Q: What does HSE give for a complex of a substitutional Ge dopant and the C self-interstitial in cubic diamond (C) (charge +1, spin 1/2, about C1 symmetry, nucleus: C with 4 C at 1.47 to 1.58 Å, 2.24 Å from the atom with the most spin, mean of 2 alike)?
A: The isotropic ¹³C hyperfine coupling constant is 26.4 MHz, the ¹³C anisotropic hyperfine parameter b (A∥ = a + 2b) is 3.22 MHz, the Voronoi spin population of the atom is 0.022 electrons, the s-projected spin magnetization within the atom's PAW sphere is 0.004 electrons and the local p-channel spin population (PAW-sphere projection) is 0.013 electrons.

Task: estimate the PBEsol on HSE06 geometries result for Mn on Ga's site next to Sc on Ga's site in wurtzite GaN (P63mc) (charge 0, spin 2, about Cs symmetry, nucleus: Ga with 4 N at 1.94 to 1.96 Å, 3.12 Å from the atom with the most spin, mean of 2 alike) (remark: the isotropic part lacks core polarization).
Answer: isotropic hf interaction constant a of ⁶⁹Ga 13.2 MHz and Ga-69 dipolar hyperfine constant A_dip (A∥ = A_iso + 2A_dip) 0.81 MHz

Q: What does HSE give for Y on Si's site in 4H-SiC (P63mc) (4H polytype, quasi-cubic (k) Si site, neutral, 1 unpaired electron) (remark: rough, as its electronic state depends on the k-points)?
A: The d_Y–C (2 nearest C) is 2.19 angstrom, the spring constant along the Y–C axis for each of the 2 nearest C atoms is 11.8 eV/Å², the 3rd shortest Y–C interatomic distance is 2.21 angstrom, the k_stretch(Y–C) for the 3rd nearest C is 10.7 eV/Å², the d(Y–C) for the 4th nearest C atom is 2.24 angstrom and the Y–C stretching force constant for the 4th nearest C atom is 10.1 eV/Å².

Q: What does rev-vdW-DF2 give for adsorbed N atom on CH2CHCH2-precovered Ru(0001), CH2CHCH2 precoverage 2.9 × 10¹⁴ cm⁻² (1.02 nm² surface supercell)?
A: The net charge of the adsorbed species by Bader analysis is -0.90 e, the adsorbate-induced work function change is 0.06 eV and the maximum harmonic vibrational wavenumber of the adsorbate is 539 cm⁻¹.

Q: What does rev-vdW-DF2//r2SCAN+rVV10 give for the ligand transfer F* + HCl → Cl* + HF, which hands Cl to the added Hf atom (originally bonded to 6 F) on HfF4(100) carrying one additional HfF4 formula unit (surface unit cell of 1.52 nm²) (remark: not checked against measurements)?
A: The energy of the most stable bound configuration located relative to reactants at infinite separation is -0.57 eV and the ΔE from the most strongly bound state found to the isolated products is 0.85 eV.

Task: estimate the r²SCAN result for Sn4AuNi2 (No. 166).
Answer: lattice parameter a 4.2382 angstrom and unit-cell parameter c 26.6009 angstrom
In experiments on it, a = 4.226 Å (diffraction).

Task: estimate the PBEsol ΔSCF on r2SCAN+rVV10 geometries result for a C atom (in C14H17Ru; bonded to 3 C and Ru; one of 2 alike) of reacted Ru(EtCp)2 (split into C14H17Ru (on Ta) and H (on Ta)) on adsorbate-free Ta (110) facet (adsorbate coverage of 0.81 per nm²) (remark: its lab check passed, but had no case like this; other products may be lower).
Answer: EB(C 1s) (EF = 0, calibrated to one experimental line) 284.68 eV

Q: What does r2SCAN+rVV10 give for an unsupported (011) nanosheet comprising 8 cationic layers of orthorhombic Pca21-HfO2 (polar axis ∥ c, surface O-to-Cl exchange (2 Cl per O) at a coverage of 1 exchanged O per 37 Å² on each face) (remark: not checked against measurements; the bare film is only metastable; it may have no barrier to the lower form; only metastable)?
A: The ionization potential change ΔI compared with the bare slab (bulk valence band top to vacuum level, both faces averaged) is 2.39 eV.

Task: estimate the transition-state theory on r2SCAN+rVV10 with PBEsol's prefactor result for a magnesium adatom on rhodium (111) (remark: this method missed its lab check on barriers; the slab's magnetism may be an artefact; only a scale, as the barrier is under 3 kT).
Answer: hop frequency per pathway in the easiest direction at 100 °C 1.8e+11 s⁻¹, hop frequency per pathway in the easiest direction at 250 °C 3.9e+11 s⁻¹ and hop frequency per pathway in the easiest direction at 400 °C 6e+11 s⁻¹

Task: estimate the r2SCAN+rVV10 result for layered hexagonal (held flat) ZnS with Mg on 25% of the cation sites (stress-free, one quasi-random Zn36Mg12S48 cell) (remark: not checked against measurements).
Answer: relative energy (wurtzite phase = 0) 277.2 meV per formula unit

Q: What does ωB97M-V/C-PCM//B3LYP-D4 give for edge Si-H bond cleavage of SiH-H by HF2⁻ in water, on a ten-atom Si cage terminated with H like a (100) face (silicon cluster model) (with 3 extra explicit water molecules and 1 M etchant, via an associative route) (remark: this method missed its lab check)?
A: The per-bond log10 TST rate (rate in s⁻¹) for 1 M etchant at T = 25 °C is -4.5.

Task: estimate the HSE result for a complex of substitutional F on the O site and substitutional La on the Al site in sapphire (Al2O3) (minimum-energy configuration at every charge state) (remark: not checked against measurements).
Answer: ΔEf (q = +1, EF = E_VBM) at a hydrostatic volume change ΔV/V0 = -1.5% 467 meV, ΔEf (q = +1, EF = E_VBM) at a hydrostatic volume change ΔV/V0 = +1.5% -458 meV, change in defect formation energy at -2% biaxial strain in the (001) plane for charge state +1, with the Fermi level at the VBM 1351 meV, change in defect formation energy at +2% biaxial strain in the (001) plane for charge state +1, with the Fermi level at the VBM -1064 meV, change in defect formation energy at -1% strain under uniaxial stress along [100] for charge state +1, most favorable orientation, Fermi level at the VBM 218 meV and change in defect formation energy at +1% strain under uniaxial stress along [100] for charge state +1, most favorable orientation, Fermi level at the VBM -203 meV

Q: What does rev-vdW-DF2 give for the band of the O-H stretch of hydrogen-bonded OH bonded to Si (one mode per cell) at the reacting site before the step O-H* + O-HfBr3* → (O)2HfBr2* + HBr (earlier: HfBr4 binds at O-H and loses Br as HBr) on a-SiO2 surface at a coverage of 4.1 OH/nm² (1.5 nm² supercell) (remark: one small patch, and a learned potential made the glass)?
A: The bond length averaged over the stretching bonds is 0.988 angstrom.

Task: estimate the rev-vdW-DF2 result for a cluster of 4 magnesium atoms on a bare (10-10)-oriented wurtzite ZnO substrate (minimum-energy configuration found, non-reacted with the surface) (remark: the same calculation in r2SCAN+rVV10 missed its lab check; rests on an intact structure that is metastable against reacting with the surface; the flat form isn't level).
Answer: energy released per atom when isolated adatoms aggregate into the cluster (positive if exothermic) -0.30 eV, E_form per atom (vs. bulk metal) -0.29 eV, per-atom atomization energy of the supported cluster, to free atoms and the bare surface 1.66 eV and E_2 + E_2 − EN (adsorbed clusters, N the total number of atoms) -1.25 eV

Task: estimate the r²SCAN result for an O atom (bonded to 2 In and 2 Zn; 2.57 Å from the defect) at interstitial H (charge +1; as a hydroxyl; nearest metals In at 2.4 Å, Zn at 2.5 Å, In at 2.6 Å, In at 2.7 Å and In at 3.0 Å) in amorphous oxide with a metal composition of In:Ga:Zn = 5:1:6 (remark: not checked against measurements; a learned potential made the glass; without the cell's charged background, about 0.2 eV higher per unit of positive charge; with the core hole its sign may differ).
Answer: initial-state chemical shift of the O 1s binding energy from its mean in the defect-free film 0.05 eV and initial-state O 1s core-level binding energy shift relative to the same atom in the defect-free structure 0.18 eV

Task: estimate the rev-vdW-DF2 result for a lone Re adatom on the bare (001) facet of tetragonal W2N (isotypic with β-Mo2N) (remark: the same calculation in r2SCAN+rVV10 missed its lab check on barriers; the adatom is metastable, as it's lower once it enters or rearranges the surface; functionals disagree on its spin; the surface is metastable, as it has a lower form).
Answer: minimum activation energy for surface diffusion by hopping 1.416 eV

Task: estimate the HSE06 ΔSCF on r2SCAN+rVV10 geometries result for a surface O atom (bonded to 3 Zr, and to Hf of the adsorbate; 0.8 Å below the adsorbate-free surface's top heavy atom) beside intact adsorbed Hf(NEtMe)4 on OH-terminated m-ZrO2(-111) (4.5 bridging OH nm⁻²) (adsorbate coverage of 0.75 per nm²) (remark: its lab check passed, but had no case like this; at best metastable, as a reacted form is lower; a bond of the surface opens).
Answer: O 1s core-level binding energy (CLBE, from the surface's pre-adsorption vacuum level, aligned to one measured peak) 534.37 eV and O 1s CLS relative to the substrate component -0.27 eV

Q: What does LAK on r2SCAN geometries give for an O atom (bonded to 3 In and 1 Ga; 2.70 Å from the defect) at an O vacancy (charge +2; the missing O was bonded to 1 In and 2 Ga; nearest metals Ga at 1.7 Å, Ga at 2.2 Å, In at 2.3 Å, Zn at 3.1 Å and In at 3.3 Å) in amorphous oxide with a metal composition of In:Ga:Zn = 2:1:1 (remark: such values missed their lab check; a learned potential made the glass; includes a lasting rearrangement of the glass)?
A: The nuclear quadrupole coupling constant C_Q of ¹⁷O is 3.78 MHz.

Task: estimate the HSE06 on r2SCAN geometries result for an O atom (bonded to 4 Zn; 3.13 Å from the defect) at an O vacancy (charge 0; the missing O was bonded to 2 Ga and 2 Zn; nearest metals Ga at 1.5 Å, Zn at 1.5 Å, Ga at 1.9 Å, Zn at 2.9 Å and Ga at 3.5 Å) in amorphous Ga-Zn-O with Ga:Zn = 1:2 (remark: such values missed their lab check; a learned potential made the glass).
Answer: nuclear quadrupole coupling constant C_Q of ¹⁷O -2.59 MHz

Q: What does rev-vdW-DF2//r2SCAN+rVV10 give for CO2/Si(100)-(2×1)-F (one F bonded to each dimer atom) (molecular adsorption, coverage 0.85 nm⁻²) (remark: not checked against measurements; at best metastable, as a reacted form is lower in r2SCAN+rVV10)?
A: The adsorption energy (negative if bound) is -0.30 eV.

Q: What does RPBE//rev-vdW-DF2 give for the reaction Si3H8* + F* -> SiH3SiH2SiH2* + HF* on silicon-terminated TaSi2(10-12) precovered with 15.7 F/nm² (1.53 nm² surface supercell) (remark: the surface itself rearranges; the layer rearranges into a lower form than its reference; an adsorbed state may be short-lived; it may split as it lands; the layer rearranges into a higher form than its reference, and a lower one may exist; the layer has a lower arrangement that the search missed; the barrier may be far too high, as the path may not begin at the reactant's lowest pose; the search may have missed a lower arrangement of the layer; may include a further rebuilding of the surface)?
A: The reaction barrier referenced to the separately adsorbed reactants is 3.68 eV.

Q: What does r²SCAN give for C on P's site next to P on In's site in zinc-blende InP (F-43m) (in its lowest form at each charge)?
A: The charge-state +1 relaxation volume, Fermi level pinned to the valence band edge is -41.1 Å³, the relaxation volume in charge state +1 with the Fermi level at the conduction band minimum is -27.4 Å³, the biaxial strain coefficient of the formation energy ((001) plane, tensile strain positive) in charge state +1, Fermi energy at the valence-band maximum is 159 meV/%, the minimum ∂E_form/∂ε over orientations, uniaxial tension along [110] with lateral relaxation, charge state +1, Fermi level at Ev is 70 meV/% and the formation energy change per unit tensile strain under [110] uniaxial stress, highest value over orientations, q = +1, EF at the valence band maximum is 88 meV/%.

Q: What does LAK on r2SCAN geometries give for an O atom (bonded to 3 Ga; 2.82 Å from the defect) at interstitial H (charge -1; as H on metal; nearest metals Ga at 1.6 Å, Ga at 2.0 Å, Ga at 3.1 Å, Ga at 3.6 Å and Ga at 3.6 Å) in amorphous Ga2O3 (remark: such values missed their lab check; a learned potential made the glass; usually not the lowest form at this charge)?
A: The nuclear quadrupole coupling constant C_Q of ¹⁷O is 4.52 MHz.

Q: What does r²SCAN give for an O atom (bonded to 3 In and 1 Zn; to 2 In and 2 Zn without the defect; 1.90 Å from the defect) at an O vacancy (charge +2; the missing O was bonded to 2 In and 1 Zn; nearest metals In at 1.7 Å, In at 2.4 Å, Zn at 2.8 Å, Ga at 3.1 Å and Zn at 3.5 Å) in amorphous In-Ga-Zn oxide (In:Ga:Zn = 2:1:2) (remark: such values missed their lab check; a learned potential made the glass; the sign means little, as η is near 1)?
A: The nuclear quadrupole coupling constant C_Q of ¹⁷O is -3.84 MHz and the ηQ is 0.90.

Task: estimate the r2SCAN on r2SCAN+rVV10 geometries result for an unsupported 6-cation-layer Hf0.5Zr0.5O2 (111) slab cleaved from the monoclinic P21/c phase (Hf and Zr in alternate planes, bare, doped with 2 N for O and 1 O vacancy per 49 Å² cell, dopants in the second cation layer) (remark: the same calculation in r2SCAN+rVV10 missed its lab check; includes a lasting rearrangement of the host).
Answer: dopant E_seg vs. mid-film position (favorable if negative) -0.381 eV per N

Q: What does RPBE//rev-vdW-DF2 give for Al(Me-amd)(CH3)2(ads) → Al(CH3)2(ads) + Me-amd(ads) on Co(0001) (Me-amd: N,N'-dimethylacetamidinate) (remark: the reactant is unbound in this method, so this means little)?
A: The transition-state energy relative to the adsorbed reactant is 0.35 eV.

Task: estimate the r2SCAN with HSE06 band edges result for substitutional Sn on the Sb site in ordered AlSb0.125As0.875 (No. 216) (ordered alloy, under the most favorable growth conditions for the defect, Δμ_Sn = 0 eV and Δμ_Sb = -0.54 eV relative to the elemental phases) (remark: not checked against measurements).
Answer: defect formation energy ΔHD,q (q = 0, EF = EV) 1.29 eV, defect formation energy ΔHD,q (q = -1, EF = EV) 2.10 eV and ΔHf (EF = E_VBM + Eg/2) 1.28 eV

Q: What does r2SCAN+rVV10 give for a SnS-type single-layer SnGeSSe (top sublayer Ge + Se, bottom sublayer Sn + S) (with no polar displacement, on its own relaxed lattice) (remark: not checked against measurements)?
A: The total-energy difference E − E(polar) is 99.89 meV per 4-atom cell.

Q: What does TASK on r2SCAN geometries give for Ti-substituted 4H-SiC (P63mc, dopant concentration 7.6×10²⁰ cm⁻³, 1.56% of C positions) (charge-neutral periodic doping, quasicubic site bonded to 4 silicon atoms, cell fixed to the undoped r2SCAN lattice, dopant site symmetry m, no spin-orbit interaction) (remark: not checked against measurements)?
A: The EV(doped) − EV(undoped) with the host cores aligned is -0.086 eV, the remaining spectral weight at the top of the valence band is 87 %, the Ti character at the top of the valence band is 1.3 %, the ΔEC on doping (host-core aligned) is 0.066 eV, the unfolded spectral weight of the conduction band minimum is 71 % and the Ti character of the CBM is 17 %.

Task: estimate the r²SCAN result for an O atom (bonded to 2 In and 2 Ga; 2.64 Å from the defect) at an O vacancy (charge +2; the missing O was bonded to 3 In and 1 Ga; nearest metals In at 2.3 Å, In at 2.3 Å, Ga at 2.5 Å, In at 2.9 Å and Ga at 3.6 Å) in amorphous In-Ga-O with In:Ga = 1:2 (remark: not checked against measurements; a learned potential made the glass; includes a lasting rearrangement of the glass; without the cell's charged background, about 0.2 eV higher per unit of positive charge; with the core hole its sign may differ).
Answer: initial-state chemical shift of the O 1s binding energy from its mean in the defect-free film 0.41 eV and initial-state O 1s core-level binding energy shift relative to the same atom in the defect-free structure -0.07 eV

Task: estimate the one-shot HSE06 on r2SCAN+rVV10 orbitals and geometries result for a free-standing (111) film of 6 cation layers cut from polar orthorhombic (Pca21) Hf0.5Zr0.5O2 (polar axis c, Hf and Zr in alternate planes, with 1 × (OH⁻ added on the positive face and H⁺ added on the negative face), doped with 2 Y for Hf and 1 O vacancy per 45 Å² cell, dopants in the outermost cation layer at the polarization's negative face) (remark: not checked against measurements; includes a lasting rearrangement of the host).
Answer: solution energy with chemical potentials set by bixbyite-type Y2O3 and m-HfO2 -0.457 eV per Y

Q: What does rev-vdW-DF2 give for a 2-atom W cluster on bare hexagonal La2O3(0001) (minimum-energy configuration found, non-reacted with the surface) (remark: the same calculation in r2SCAN+rVV10 missed its lab check)?
A: The energy released per atom when isolated adatoms aggregate into the cluster (positive if exothermic) is 1.55 eV, the binding energy of one atom to the rest of the adsorbed cluster, relative to an isolated adatom (positive if bound) is 3.10 eV, the E_form per atom (vs. bulk metal) is 4.30 eV and the per-atom atomization energy of the supported cluster, to free atoms and the bare surface is 4.43 eV.